First-principles data

Within PBEsol, a Li₂Mg(100) slab (Cmcm) (7.3-Å-thick slab) is found to have an E_vac − EF of 3.35 eV.
Within LDA, a FeNiSi₂(010) slab (Pmn2₁) (5.3-Å-thick slab) (remark: doubtful: it includes the strain energy of another functional's geometry) is found to have a surface energy γ of 3.38 J/m^2.
The (010) surface of Ga4AsSb3 (Cm) (4.3 Å film) was studied in r²SCAN, where its computed lowest direct bandgap equals 1.646 eV. Experiment gives bulk GaAs0.25Sb0.75 (alloy, F-43m) a band gap of 0.68 eV (polycrystal, 300 K, optical).
Within MEAM (force field), lithium (Fm3̄m) is found to have a cell volume per atom of 21.3 Å3/atom. When it is measured, the volume is 21.35 Å³/atom (diffraction).
A 2D slab of aluminum chloride (C2/m) (1-layer) was studied in PBE0@PBE, where its computed lowest direct bandgap equals 7.803 eV.
a MoRuP(101̄0) slab (P6̄2m) (15.7-Å-thick slab) was studied in r2SCAN+rVV10, where its E_vac − EF equals 4.13 eV.
Within HSE06, a sheet of InGaSSe (remark: doubtful) is found to have a VBM depth below vacuum of 6.42 eV.
Within PBE, CoSnO3 (R3c) (remark: not the ground state) is found to have a max. atomic spin moment ms of 2.586 μ_B.
A Pd dopant on a Pt site (Pd_Pt) (10-fold site) in PtNi₃GeSi (P3m1) (16.7% Pd doping) was studied in PBE, where its DOS within ~0.4 eV of EF equals 0.487 states/eV per atom.
A sheet of SnGeS2 (Pmc21) (1 layer) was studied in r2SCAN+rVV10 (remark: doubtful: it includes the strain energy of another functional's geometry), where its formation energy per atom equals -0.30 eV per atom.
Within r²SCAN, LaO (F-43m) is found to have a length of lattice vector a of 5.654 Å, a theoretical density of 5.693 g/cm³, a ⟨dNN⟩ of 2.448 Å and a mean bond length at the La site for 4-fold coordination of 2.448 Å.
thorium monosulfide (Fm3̄m) was studied in LDA, where its cell volume per atom equals 22.3 Å3/atom. Experiment gives it a volume of 22.93 Å³/atom (diffraction).
A neutral Bi-on-Ga antisite in BiGaO3 (R3c) (30-atom cell) was studied in PBE, where its average outward relaxation of the first-neighbor shell around the defect equals 0.253 Å and its largest atomic shift in the host crystal equals 0.336 Å.
Within PBEsol, Al substituting for Ge (site 2 of 2) in a sheet of GeAsSe (1 in 8) is found to have a length of lattice vector a of 5.051 Å, a b-axis lattice constant of 10.11 Å, a thickness d from the bottommost to the topmost atom of 3.582 Å, an average of the 4 shortest interatomic distances from the doping site of 2.447 Å and a per-atom area change ΔA/A0 of -0.352 %.
a β-tin nitride(0001) slab (P6₃/m) (3.4-Å-thick slab) was studied in LDA, where its VBM depth below vacuum equals 6.38 eV. Measurements on Sn3N4 (Fd-3m) find an ionisation energy of 5.9 eV (film).
Within PBE+D3(BJ), Bi₄SeS₃Cl₄ (Pm) is found to have a CBM effective mass of 0.46 mₑ.
A (11-20) film of As (about 10 Å thick) was studied in PBE, where its E_vac − EF equals 4.74 eV.
A 2D slab of HfSnSe₂Te₂ (P2/m) (2-layer stack) was studied in RPBE (remark: doubtful: the k-mesh, or the interpolation on it, may be too coarse), where its DOS within ~0.2 eV of EF equals 0.322 states/eV per atom.
Within r²SCAN, InScAl₂O₆ (P2₁/c) is found to have a cell volume per atom of 10.9 Å3/atom.
A sheet of CdI2-type MgI2 (P-3m1) (1 layer) was studied in PBE+D3(BJ), where its computed lowest direct bandgap equals 4.101 eV.
The (001) surface of IrCoGeSi (P21) (14.1 Å film) was studied in r²SCAN, where its DOS within ~0.2 eV of EF equals 0.601 states/eV per atom.
Within LDA, a neutral missing Ge atom (v_Ge) (site 1 of 2) in Si₂CGe (R3m) (32-atom supercell) is found to have a DOS within ~0.4 eV of EF of 0.199 states/eV per atom.
The (001) surface of rock-salt SrS (Fm-3m) (14.9 Å film) was studied in PBE+D3(BJ), where its surface energy γ equals 0.59 J/m^2.
The (100) surface of HfTiO4 (P-421m) (7.1 Å film) was studied in PBEsol, where its computed electronic band gap equals 2.57 eV. Experiment gives HfTiO4 (orthorhombic, Pbcn) an optical gap of 3.42 eV (film, annealed, indirect allowed transition, XPS Hf:Ti 0.38:0.62, optical absorption).